formula, space group, system, experiment, functional, remark, result
antimony sulfide iodide, Pnma, "(001) biaxial strain, ε∥ = +2%, ε⊥ = 0", -, MACE-MPA-0+D3(BJ) (machine-learned potential), -, "energy relative to the unstrained cell 3.968 meV/atom; mean in-plane stress, positive in tension 1.011 GPa"
zirconium oxide, P42/nmc, -, band gap = 5.8 eV (tetragonal), GW (G0W0@PBEsol), -, calculated band gap 5.64 eV
PdPtGe, Amm2, +5.4% shear strain between [010] and [001], -, LAK, -, density of states within about 0.2 eV of the Fermi level 0.209 states/eV per atom
Al8Te2Se3S3, Cm, -, -, r²SCAN+D3(BJ), -, electron effective mass 0.48 electron masses
PtAu3Bi2Sn2, P3m1, -, -, PW91, -, density of states at the Fermi level 0.438 states/eV per atom
Sn2Ge5Se7, C2/m, -3% strain applied along the [001] axis, -, PBEsol, -, longest distance from Ge to its first shell of neighbours 2.877 Å; mean transverse strain 0.948 %
zincblende lead sulphide, -, -, -, LDA, doubtful: it includes the strain energy of another functional's geometry, energy relative to the rocksalt structure 303.9 meV/atom
BaAlSiH, P3m1, +2% (10-10) biaxial strain, -, PBE, -, calculated smallest direct gap 1.072 eV
1T-tin(IV) selenide, P-3m1, "(0001) biaxial strain, ε∥ = -1.5%, ε⊥ = 0", "unstrained SnSe2 (CdI2 type (C6), P-3m1): band gap = 1.0 eV (indirect)", GW (G0W0@LDA), -, calculated band gap 0.72 eV
Ti, I4/mmm, -, Ti (phase not stated): density = 4.51 g/cm³ (one of several solid forms), PBE, -, density 4.635 g/cm³; mean distance to the nearest neighbour 2.827 Å; lattice constant a 3.411 Å; lattice constant c 2.948 Å; mean distance from the Ti site to its 14 nearest neighbours 3.011 Å
MnPd, Pm-3m, lattice fixed to that of MnHg, "unstrained MnPd (P4/mmm): ordered moment = 4.4 μB (for Mn, neutron diffraction)", PW91, -, density of states within about 0.4 eV of the Fermi level 0.599 states/eV per atom; largest spin moment on one atom 4.099 μB
NaCl-type tin(II) selenide, -, -, -, LDA+SOC, without LO-TO splitting, highest zone-center phonon 54 cm⁻¹
carborundum, C2, -, SiC (R3m): volume = 10.33 Å³/atom (diffraction), PET-OMat-S (machine-learned potential), -, volume 10.9 Å³ per atom
ordered Mo0.5W0.5S2, -, 2D sheet, -, RPBE, -, electron effective mass 0.39 electron masses
FeCo3PdNi3, P-4m2, -, -, LDA, -, calculated band gap 0.00 eV
CsCl-type ZrOs, -, -, -, MACE-MPA-0 (machine-learned potential), -, shear modulus (Hill average) 102.8 GPa; Young's modulus (Hill average) 269.1 GPa; elastic constant C11 382.2 GPa; elastic constant C12 162.1 GPa; elastic constant C44 98.17 GPa; Poisson's ratio (Hill average) 0.309
Nd2OsFe6Ge4, R-3m, -, -, PBE, -, lattice constant a 3.895 Å; lattice constant c 53.36 Å
Sr2HfTiO6, Pmm2, +2.4% (001) biaxial strain, -, PBEsol, -, volume 13.3 Å³ per atom
HfPtS4, P2/m, -, -, mBJ, -, calculated band gap 1.18 eV
lithium metaarsenite, P4mm, lattice fixed to that of LiSbO2, -, GW (G0W0@PBE), -, calculated band gap 2.01 eV
LaH3O3, P63, -, "LaH3O3 (hexagonal, P63/m): highest zone-centre phonon = 3616 cm⁻¹ (powder, FT-IR)", PBEsol, without LO-TO splitting, highest zone-center phonon 3605 cm⁻¹
HfO2, P-3m1, +1.8% shear strain between [11-20] and [0001], "unstrained HfO2 (monoclinic, P21/c): band gap = 5.7 eV", PBE+D3(BJ), -, calculated band gap 4.54 eV
GaAlPAs, P3m1, +0.5% biaxial strain in the (0001) plane, -, PBEsol, doubtful, electron effective mass 0.15 electron masses
Ba2LaSbO6, R-3, -, -, HSE06@PBE, -, calculated band gap 5.92 eV